First-principles data

Calculations on CuSe (space group P6₃mc) with PET-OMat-S (machine-learned potential) (remark: doubtful: it includes the strain energy of another functional's geometry) yield an energy relative to the P63/mmc structure of 0.58 meV/atom.

With DFT (PBEsol), we obtain for Co₂Mo (space group Fd-3m) a volume of 11.6 Å³/atom.

When unstrained TiMgO3 (geikielite, R-3) is measured, the band gap is 3.7 eV. With WC, we obtain for ilmenite-type TiMgO₃ (-1% (0001) biaxial strain) a computed smallest direct gap of 3.562 eV.

With SCAN, we obtain for Cs2YAsSe (space group P-6m2) (+2.4% uniaxial strain along [11-20]) (remark: doubtful: so small a gap may close between the k-points) a computed band gap of 0.05 eV.

With GW (G₀W₀@PBE), we obtain for ordered Ga₀.₅Al₀.₅As (space group P3m1) (-0.8% (0001) biaxial strain) a computed smallest direct gap of 1.599 eV.

Calculations on ordered Bi₂SbTe₂.₅Se₀.₅ (space group P3m1) with DFT (PBE) (remark: doubtful: it includes the strain energy of another functional's geometry) yield a formation energy of -0.16 eV/atom.

With r2SCAN meta-GGA, we obtain for MoTa₂C₃ (space group C2/m) (-1.5% uniaxial deformation along [001]) a longest distance from Ta to its first shell of neighbours of 2.259 Å and a mean transverse strain of 0.393 %.

Experimentally, unstrained SiO2 (P6222) has a volume of 13.23 Å³/atom (diffraction). With PBE+D3(BJ), we obtain for high quartz (SiO₂) (-3% (0001) biaxial strain) a volume of 13.4 Å³/atom.

With DFT (PBE), we obtain for PbSiGe6 (space group Amm2) (-1.6% uniaxial strain along [010]) an energy relative to the unstrained cell of 1.891 meV/atom and a uniaxial stress, positive in tension of -1.484 GPa.

Calculations on GeNbCSn (space group Pmm2) with PET-OMat-S (machine-learned potential) (remark: doubtful: it relaxed to a cell whose proportions differ from the given one's by over 8%) yield a shear modulus (Hill average) of 13.58 GPa, a Young's modulus (Hill average) of 38.54 GPa, a Poisson's ratio (Hill average) of 0.419, a longitudinal speed of sound in a polycrystal of 4.001 km/s, a transverse speed of sound in a polycrystal of 1.496 km/s and an elastic Debye temperature of 185.4 K.

Calculations on TaNb3C2N2 (space group I4/mmm) (-1.5% biaxial strain in the (001) plane, other dimensions held) with r2SCAN meta-GGA yield a density of states within about 0.2 eV of the Fermi level of 0.381 states/eV per atom, an energy relative to the unstrained cell of 13.56 meV/atom and a mean in-plane stress, positive in tension of -13.82 GPa.

With DFT (PBEsol), we obtain for ordered Cd₀.₅Hg₀.₅Se (space group P-4m2) a formation energy of -0.38 eV/atom.

Calculations on ordered MoS₀.₅SeTe₀.₅ (space group P2₁/m) with LAK yield a mean electron effective mass of 0.67 m_e.

Calculations on Ni₄Pt (space group C2/m) (in the ferromagnetic phase) with DFT (PBEsol) yield a lattice constant a of 8.344 Å, a lattice constant b of 2.586 Å, a lattice constant c of 6.163 Å, a density of 12.46 g/cm³, a mean distance to the nearest neighbour of 2.455 Å and a β of the conventional cell of 120.5 °.

As measured, CuI (F-43m) has a volume of 29.08 Å³/atom (diffraction). With DFT-LDA, we obtain for CuI-V a volume of 24.5 Å³/atom.

Calculations on Hf2ZrTiO8 (space group P-42m) with SevenNet-l3i5+D3(BJ) (machine-learned potential) yield a volume of 10.8 Å³/atom.

Calculations on GeBiSb₃Te₇ (space group P3m1) with PBE0@PBE (remark: doubtful: the step to a band edge, which was taken from another method's bands, may not hold here) yield a computed smallest direct gap of 0.771 eV.

With DFT-LDA, we obtain for ordered Ge₀.₇₅Si₀.₂₅ (space group P3m1) (-1% uniaxial deformation along [0001]) a volume of 21.0 Å³/atom.

When unstrained SiC (P3m1) is measured, the volume is 10.34 Å³/atom (diffraction). Calculations on 19H-SiC (space group P3m1) (+2.25% biaxial strain in the (11-20) plane) with DFT (PBEsol) yield a volume of 10.8 Å³/atom.

With EAM (force field), we obtain for Ti2TaMo3 (space group Cmmm) (-2% biaxial strain in the (001) plane) an energy relative to the unstrained cell of 15.38 meV/atom and a mean in-plane stress, positive in tension of -7.732 GPa.

With PET-MAD-S 1.6 (machine-learned potential), we obtain for NbTaTiN₃ (space group Imm2) a volume of 10.3 Å³/atom.

In experiments on unstrained HfO2 (Pbca), the volume is 11.04 Å³/atom (diffraction). Calculations on orthorhombic-I HfO₂ (+0.8% (100) biaxial strain) with DFT (PBEsol) yield a volume of 11.4 Å³/atom.

Calculations on MoNbS₃Se (space group P3m1) (external pressure of 6 GPa) with r2SCAN+D3(BJ) (remark: doubtful) yield a density of states within about 0.4 eV of the Fermi level of 0.342 states/eV per atom.

Calculations on ordered In₀.₅Al₀.₅P (space group P-4m2) (+1.6% (001) biaxial strain) with DFT-LDA yield a volume of 22.5 Å³/atom.